With HSE06 hybrid DFT, we obtain for Ga5P3As2 (I-4m2) a calculated band gap of 2.08 eV. Experiment gives GaAs0.4P0.6 (alloy, F-43m) a band gap of 2.1 eV (300 K).

Calculations on Hg3ZnSe3Te (Pm) with HSE06 hybrid DFT yield a calculated band gap of 0.30 eV.